{"compound": "Cs₂Na₂ZrS₃Se", "space_group": "P1", "method": "DD-r2SCANH", "computed minimum vertical band gap [eV]": 5.447}
{"compound": "RbNaZn2P2", "space_group": "P-3m1", "method": "GGA-PBEsol", "Debye temperature from elastic constants [K]": 328.1}
{"compound": "Ti₄AlAsN₂", "space_group": "P6̄m2", "method": "PET-MAD-S 1.6 (machine-learned potential)", "elastic constant C44 [GPa]": 145.1, "Poisson's ratio (Voigt–Reuss–Hill average)": 0.229, "polycrystalline longitudinal sound velocity [km s⁻¹]": 7.678, "polycrystalline shear wave velocity [km s⁻¹]": 4.551, "Debye temperature from elastic constants [K]": 637.4}
{"compound": "In₂AlGaN₃Sb", "space_group": "Cm", "method": "r²SCAN", "computed energy gap [eV]": 0.00}
{"compound": "TaHfMoRh", "space_group": "P4mm", "method": "vdW-DF3-opt2", "formation energy per atom [eV per atom]": -0.47}
{"compound": "SiO₂", "space_group": "P6₃22", "method": "r2SCAN+D3(BJ)-ATM", "V/N [Å³/atom]": 15.4, "observed": "SiO2 (P3221): volume 12.58 Å³/atom (298 K, diffraction)"}
{"compound": "Ir₂CuZn", "space_group": "P4mm", "method": "GGA-PBEsol", "lowest optical phonon frequency at Γ (imaginary shown as negative) [1/cm]": 110.9, "basal-plane resistivity due to electron-phonon scattering at 300 K [μΩ·cm]": 19.06, "phonon-induced electrical resistivity in the c direction at 300 K [μΩ·cm]": 24.98, "electron-phonon coupling constant λ": 0.459, "conduction-electron mean free path at 300 K [nm]": 6.043}
{"compound": "Ba₂La₂Ag₂SeS₅", "space_group": "Cm", "method": "r2SCAN+D4", "computed energy gap [eV]": 1.59}
{"compound": "WRu₃", "space_group": "I4/mmm", "method": "MACE-MPA-0 (machine-learned potential)", "elastic constant C44 [GPa]": 188.7, "Poisson's ratio (Voigt–Reuss–Hill average)": 0.291, "polycrystalline longitudinal sound velocity [km s⁻¹]": 6.125, "polycrystalline shear wave velocity [km s⁻¹]": 3.323, "Debye temperature from elastic constants [K]": 452.8}
{"compound": "famatinite Cu₃SbS₄", "space_group": "I4̄2m", "system": "+2.4% biaxial strain in the (100) plane", "method": "WC", "computed energy gap [eV]": 0.00, "observed": "unstrained Cu3SbS4 (famatinite, I-42m): band gap 0.74 eV (298 K)"}
{"compound": "Fe₆ZnGe", "space_group": "P4/mmm", "system": "+0.8% biaxial strain in the (001) plane", "method": "GGA-PBEsol", "net magnetic moment μ [μB per atom]": 1.72}
{"compound": "Mg₂HgZnS₄", "space_group": "P3m1", "system": "at 1 GPa", "method": "MACE-MPA-0 (machine-learned potential)", "V/N [Å³/atom]": 23.0}
{"compound": "RbNa₂As", "space_group": "R3̄m", "method": "DFT-LDA", "formation energy per atom [eV per atom]": -0.37}
{"compound": "CaMgSe2", "space_group": "R3m", "method": "r²SCAN", "formation energy per atom [eV per atom]": -1.79}
{"compound": "Rb₂Pd₃Se₄", "space_group": "Fmmm", "method": "rMS-RPBEl", "V/N [Å³/atom]": 30.8}
{"compound": "WTiSi₃C₅", "space_group": "P3m1", "system": "-1.6% uniaxial strain along [11-20]", "method": "HISS", "V/N [Å³/atom]": 11.1}
{"compound": "RbKTl₂Cl₄", "space_group": "P2/m", "method": "PET-MAD-S 1.6 (machine-learned potential)", "bulk modulus K [GPa]": 19}
{"compound": "KY₂BiO₆", "space_group": "R3", "system": "at 8 GPa", "method": "r²SCAN", "remark": "without LO-TO splitting", "highest-frequency Γ mode without LO–TO splitting [1/cm]": 671}
{"compound": "Sn2O3", "space_group": "R-3", "system": "+1.2% biaxial strain in the (0001) plane", "method": "r2SCAN+rVV10", "strain energy [meV/atom]": 2.934, "average in-plane stress (tensile positive) [GPa]": 2.312}
{"compound": "Co₂MnFe", "space_group": "P4/mmm", "method": "PBEsol+SOC", "electronic DOS in a window of about ±0.4 eV centered on the Fermi energy [states/eV per atom]": 0.677, "maximum site-projected spin moment [μB]": 2.914, "largest magnitude of the atomic orbital moment μL [μB]": 0.063}
{"compound": "CdInGaSe₂Te₂", "space_group": "C2", "method": "GGA-PBEsol", "hole eff. mass (directional harmonic avg.) [mₑ]": 0.197, "G_Hill [GPa]": 15.73, "Young's modulus (Voigt–Reuss–Hill average) [GPa]": 40.23, "Poisson's ratio (Voigt–Reuss–Hill average)": 0.279, "polycrystalline longitudinal sound velocity [km s⁻¹]": 3.032}
{"compound": "CdZn₂PBr₃", "space_group": "Pm", "method": "GGA-PBEsol", "formation energy per atom [eV per atom]": -0.70}
{"compound": "ZrNbSi₂O₇", "space_group": "C2", "method": "HSE", "remark": "doubtful: it includes the strain energy of another functional's geometry", "formation energy per atom [eV per atom]": -2.73}
{"compound": "Y₂CrN", "space_group": "R3̄m", "method": "GGA-PBEsol", "lowest optical phonon frequency at Γ (imaginary shown as negative) [1/cm]": 100.6}
{"compound": "Cd3Mg3S4Te2", "space_group": "P3m1", "method": "PBEsol+D3(BJ)", "remark": "doubtful: it includes the strain energy of another functional's geometry", "formation energy per atom [eV per atom]": -0.81}
{"compound": "InGa₂P₃", "space_group": "Cmc2₁", "system": "-1.2% biaxial strain in the (100) plane", "method": "GFN1-xTB (tight binding)", "V/N [Å³/atom]": 23.1}
{"compound": "LaSnN₂I", "space_group": "P2₁/m", "system": "at 2 GPa", "method": "HSE", "computed energy gap [eV]": 1.84}
{"compound": "YSH", "space_group": "P6₃/mmc", "method": "HSE", "V/N [Å³/atom]": 15.0}
{"compound": "WRuCo2", "space_group": "I-4m2", "method": "HSE12s", "remark": "doubtful; without LO-TO splitting", "highest-frequency Γ mode without LO–TO splitting [1/cm]": 283}
{"compound": "SrAlO3", "space_group": "Pm-3m", "system": "+1.5% shear strain between [110] and [001]", "method": "CHGNet 0.3.0 (machine-learned potential)", "strain energy [meV/atom]": 0.422, "τ [GPa]": 0.784}
{"compound": "Mg2Hg3S4Te", "space_group": "R3m", "method": "r²SCAN", "remark": "without LO-TO splitting", "highest-frequency Γ mode without LO–TO splitting [1/cm]": 361}
{"compound": "VAu₃Cu₂", "space_group": "P4/mmm", "method": "WC", "remark": "not the ground state; doubtful", "electronic DOS in a window of about ±0.2 eV centered on the Fermi energy [states/eV per atom]": 0.666}